Calculated properties

| Formula | Space group | Case | experiment | Theory | Remark | Result |
|---|---|---|---|---|---|---|
| CrSeBr | C2/m | spins up-up-down | - | LDA | - | largest on-site spin moment 2.789 μB; magnetic energy difference ΔE vs. the FM-start calculation 66.39 meV per Cr atom |
| H4MnO2F2 | C2/m | - | - | MS-PBEl | - | largest on-site spin moment 4.618 μB; median optical transition energy 13.97 eV |
| Cr3Co3C | Fd-3m | - | - | GGA-PBE | - | largest on-site spin moment 0.930 μB |
| Mn2GeBr6 | P-31m | P-31m ordering, 67% unlike pairs | - | HLE16 | - | largest on-site spin moment 4.637 μB |
| Ba2UMnS6 | Fm-3m | - | - | MGGAC | - | largest on-site spin moment 3.758 μB |
| CrSnO2 | P63/mmc | ↑↑↓↓ spin order | - | AM05 | - | largest on-site spin moment 2.836 μB; magnetic energy difference ΔE vs. the FM-start calculation 1.702 meV per Cr atom |
| Rb5RhTeO2 | P4/mmm | - | - | DD-r2SCANH | - | largest on-site spin moment 1.517 μB |
| Sr2NiWO6 | I4/m | +1% uniaxial strain along [001] | Sr2NiWO6 (I4/m): ordered moment = 1.9 μB (for Ni, give or take 0.2, at 1.5 K, by neutron diffraction, on a powder) | GGA-PBEsol | - | largest on-site spin moment 1.565 μB; E(ε) − E(0) 0.602 meV per atom; uniaxial normal stress (compression negative) 1.745 GPa |
| V2SnPt2Te10 | Cm | - | - | HSE06+D3(BJ) | - | largest on-site spin moment 2.152 μB |
| InFeB2O6 | R-3 | parallel (FM) spin order | - | HSE06 | - | largest on-site spin moment 4.286 μB |
| FePd2Cu | I4/mmm | 90° spiral magnetic order | - | WC | - | largest on-site spin moment 3.169 μB; relative energy ΔE (FM start = 0) 87.96 meV per Fe atom |
| CrSI | Pmmn | - | - | HSE06 | - | largest on-site spin moment 2.886 μB |
| KRuO3 | P21/c | +1% biaxial strain in the (001) plane | - | HSE06 | doubtful: two programs disagree under PBEsol | largest on-site spin moment 0.493 μB |
| AgMnInTe3 | Cm | parallel (FM) spin order | - | PBEsol+U | - | largest on-site spin moment 4.497 μB |
| MnV2S2Se2 | C2/m | parallel (FM) spin order | - | HSE06 | - | largest on-site spin moment 4.018 μB |
| NdMgPO | R-3m | - | - | HSE06 | - | largest on-site spin moment 2.822 μB |
| GeCrF6 | R-3 | - | - | HSE06 | - | largest on-site spin moment 3.685 μB |
| CdMn3Se2Te2 | R3m | - | - | r2SCAN+rVV10 | not the ground state | largest on-site spin moment 4.602 μB |
| FePS4 | C2/m | - | - | r2SCAN+rVV10 | - | largest on-site spin moment 1.109 μB |
| HfCrRuAl | F-43m | +0.8% equibiaxial strain in (111) | - | r2SCANh | - | largest on-site spin moment 3.414 μB |
| wolframite nickel(II) tungstate | - | - | ordered moment = 2.25 μB (single crystal, for Ni, single-crystal neutron diffraction) | r²SCAN | - | largest on-site spin moment 1.665 μB; median optical transition energy 5.783 eV |
| V2Bi5O12 | C2/m | FM spin arrangement | - | GGA-PBEsol | - | largest on-site spin moment 0.379 μB |
| scheelite-type samarium(III) arsenate | - | +0.8% equibiaxial strain in (001) | - | GGA-PBEsol | - | largest on-site spin moment 4.969 μB; E(ε) − E(0) 1.239 meV per atom; mean in-plane stress (negative in compression) 1.974 GPa |
| C14H22CuN4 | P-1 | - | - | optB88-vdW+U | - | largest on-site spin moment 0.586 μB |
| CrPt2In | P4/mmm | +2.4% biaxial strain in the (001) plane, other dimensions held | - | HSE06 | doubtful: the run may have ended in a false, metastable or unconverged electronic or spin state | largest on-site spin moment 3.814 μB |
| Rb3MnO4 | I-42m | - | - | HSE06 | - | largest on-site spin moment 1.798 μB |
| LaRu2FeO6 | R3 | -1.2% equibiaxial strain in (0001) | - | HSE06 | doubtful | largest on-site spin moment 4.110 μB |
| PbGd2NiO5 | Immm | - | - | HSE06 | - | largest on-site spin moment 6.849 μB |
| K2BaIrO4 | I-4m2 | +2% biaxial strain in the (001) plane, other dimensions held | - | GGA-PBEsol | - | largest on-site spin moment 1.117 μB; mean in-plane stress (negative in compression) 3.582 GPa |
| Eu2O3 (europium sesquioxide) | P-3m1 | at the lattice parameters of Lu2O3 | - | HSE06 | - | largest on-site spin moment 5.907 μB |
| RbFeCl3 | Pm-3m | - | RbFeCl3 (P63/mmc): ordered moment = 2 μB (for Fe, 1.6 K, neutron powder diffraction) | GGA-PBEsol | - | largest on-site spin moment 3.221 μB |
| Na3CrBr6 | P-31c | - | - | LDA | - | largest on-site spin moment 3.256 μB |